{"formula": "CsCl-type LaHg", "sg": "#221", "xc": "DFT-PBEsol", "density [g/cm3]": 9.977, "mean nearest-neighbor separation [angstrom]": 3.323, "lattice parameter along the a axis [angstrom]": 3.837, "average nearest-neighbor distance at the 8-coordinate Hg site [angstrom]": 3.323, "experiment": "a = 3.84 Å (A2, possibly ordered as B2)"}
{"formula": "Cs1 H2 O4 Sb1", "sg": "#4", "xc": "MACE-MPA-0 (machine-learned potential)", "lowest zone-center optical phonon frequency (negative if imaginary) [1/cm]": 32.02}
{"formula": "Cr1 O4 Y1", "sg": "#88", "case": "biaxially strained by -2% in the (001) plane", "xc": "DFT-PBE", "cell volume per atom [Å^3/atom]": 12, "experiment": "unstrained Cr1 O4 Y1 (I41/amd): volume = 13.17 Å³/atom (diffraction)"}
{"formula": "ZrSe2", "case": "sheet", "xc": "DFT-r2SCAN", "E_f [eV per atom]": -1.6}
{"formula": "Ge2 Nb1 Si2 Ti3", "sg": "#47", "case": "ε_[010] = +1.5%, uniaxial", "xc": "DFT-PBE", "remark": "doubtful: the k-mesh, or the interpolation on it, may be too coarse", "DOS near EF (about ±0.2 eV) [states/eV per atom]": 0.604}
{"formula": "Se8 Ta3 V1", "case": "ultrathin sheet", "xc": "DFT-PBEsol", "remark": "doubtful: it includes the strain energy of another functional's geometry", "E_f [eV per atom]": -0.7}
{"formula": "cubic perovskite CaTiO3", "case": "at 3 gigapascals", "xc": "rigid-ion Morse (force field)", "lowest zone-center optical phonon frequency (negative if imaginary) [1/cm]": 140.6}
{"formula": "F2 Ge1", "sg": "#62", "case": "biaxially strained by +1.5% in the (010) plane", "xc": "PBE+D3(BJ)", "lattice parameter along the a axis [angstrom]": 8.550, "b-axis length [angstrom]": 5.322, "lattice parameter c [angstrom]": 4.426, "density [g/cm3]": 3.649, "mean nearest-neighbor separation [angstrom]": 1.901, "shortest center-to-vertex distance in the Ge coordination polyhedron [angstrom]": 1.852, "experiment": "unstrained F2 Ge1 (orthorhombic, P212121): density = 3.64 g/cm³ (298 K)"}